Si5C3Ge2 in C2, (100) surface plane, 11.4 Å film; r2SCAN; electron affinity χ: 4.3 eV
rutile (TiO2), (100) surface plane, 11.5 Å film; rSCAN (remark: doubtful: it includes the strain energy of another functional's geometry); surface energy per unit area: 1.0 J/m² [expt.: TiO2 (rutile, P42/mnm): mean surface energy = 2.2 J/m² (calorimetry)]
SnGe3Se2Te2 in Pm, neutral Ge vacancy (site 1 of 3), 32-atom cell, from the pure elements; PBE; formation energy: 0.7 eV
B2NP in R3m; PBE; cell parameter a: 2.914 Å; cell parameter along the c axis: 14.47 Å; crystallographic density D_x: 3.118 g/cm3; mean distance to the closest neighbouring atom: 1.694 Å; minimum nearest-neighbour distance: 1.584 Å
NbSe2 in P63/mmc; PBE+D3(BJ); cell volume per atom: 20 Å^3/atom [expt.: volume = 21.44 Å³/atom (diffraction)]
SnF2 in P41212, (001) surface plane, 10.6 Å film; HSE03; calculated band gap E_g: 4.1 eV
half-Heusler ScNiSb, neutral Sb vacancy, 48-atom cell; r2SCAN; avg. 1NN radial relaxation around the defect (+ outward, − inward): 0.130 Å; largest host-atom relaxation distance: 0.130 Å
NiO in R-3m, Cr substituting for Ni, 1 in 14; mBJ; calculated maximum bandgap in the neighbourhood of the Fermi energy: 3.363 eV; calculated occupied-unoccupied gap: 0.000 eV [expt.: undoped NiO (R-3m): band gap = 4.0 eV (powder, O K-edge x-ray emission and absorption)]
Ba2LaSbO6 in C2/m, (010) surface plane, 6.1 Å film; PBEsol; electron affinity χ: 2.5 eV
SnCdSeTe in R3m; PBE; cell parameter a: 4.323 Å; cell parameter along the c axis: 20.90 Å; crystallographic density D_x: 6.446 g/cm3; mean distance to the closest neighbouring atom: 2.984 Å; minimum nearest-neighbour distance: 2.889 Å
NbMoN2 in P-6m2; r2SCAN; cell parameter a: 2.939 Å; cell parameter along the c axis: 5.529 Å
ordered In0.5Ga0.5N, film with its surfaces parallel to the (11-20) planes, about 8 Å thick (on the ordered crystal's own axes), with As for the outermost In; PBE0@PBE; calculated band gap E_g: 2.8 eV